Simulation summary

formula & symmetry & system & functional & remark & volume [Å³/atom] & experiment \\
\hline
tetragonal ordered Ge0.625Si0.375 & P-4m2 & - & GFN1-xTB (tight binding) & - & 23.4 & - \\
trigonal Cl6CuNiTl2 & P-3m1 & - & PBEsol & doubtful & 22.2 & - \\
hexagonal PdS2V & P-6m2 & - & r²SCAN+rVV10 & - & 15.7 & - \\
orthorhombic CaIrLaZn & Amm2 & -0.75% uniaxial strain along [001] & HSE06 & - & 24.9 & - \\
Hf2Zn3Si & Fmmm & - & HSE06 & - & 16.4 & - \\
rhombohedral C4Hf5O & R-3m & - & HISS & - & 12.3 & - \\
chalcopyrite silver thioaluminate & - & +1% biaxial strain in the (100) plane & PBEsol+D3 & - & 20.6 & unstrained AgAlS2 (I-42d): volume = 20.80 Å³/atom (diffraction) \\
triclinic C8H12O4 & P-1 & - & rVV10 & - & 7.9 & volume = 8.83 Å³/atom (296 K, diffraction) \\
tetragonal lanthanum orthoniobate & I4_1/amd & - & MACE-MPA-0 (machine-learned potential) & - & 16.9 & LaNbO4 (C2/c): volume = 13.95 Å³/atom (diffraction) \\
WRu3 & Imm2 & - & r²SCAN & - & 14.1 & - \\
Br & C2/m & at 2 GPa & LDA & - & 26.8 & Br (Cmce) at ambient pressure: volume = 32.25 Å³/atom (80 K, diffraction) \\
trigonal CdMgO6Zn4 & P3m1 & - & SevenNet-l3i5 (machine-learned potential) & - & 13.1 & - \\